Simulation summary

* ordered SnSiTe2.25S0.75 (P1, triclinic): optB88-vdW calculated minimum direct energy gap 1.024 eV
* PtCoGeSi (Pm, monoclinic): PBE volume 14.3 Å^3/atom
* AlGa2N3 (P3m1, trigonal): r²SCAN conduction-band effective mass 0.24 m₀
* ordered V5Sn1.5Si1.5 (P-62m, hexagonal): LDA (VWN) D(E) averaged from about 0.4 eV below to about 0.4 eV above EF 0.880 states/eV per atom
* rock-salt sodium bromide, at 8 GPa: PBE average high-frequency dielectric constant 3.112, long-wavelength refractive index n∞ averaged over polarisation directions 1.764, birefringence Δn (ne − no) 0.000 [experimental value: NaBr (Fm-3m) at ambient pressure: electronic permittivity 2.6, refractive index 1.64 (single crystal, at 589.3 nm)]
* ordered Hf0.5Zr0.5Se2 (C2/m, monoclinic), +1.5% biaxial strain in the (100) plane: PBE+D3(BJ) length of lattice vector a 13.71 Å, b-axis lattice constant 3.788 Å, lattice parameter c 6.548 Å, theoretical density 6.508 g/cm^3, mean nearest-neighbour (NN) spacing 2.682 Å, minimum first-shell distance around Hf 2.678 Å
* Sb2S3 (R-3m), -1% biaxial strain in the (0001) plane: mBJ calculated minimum direct energy gap 0.711 eV [experimental value: unstrained Sb2S3 (Pnma): smallest direct gap 1.72 eV (single crystal, optical absorption)]
* 2H-copper indium oxide (P6_3/mmc, hexagonal), -2.4% biaxial strain in the (0001) plane: LDA strain energy 9.811 meV per atom, mean in-plane stress σ∥ (positive = tensile) -5.130 GPa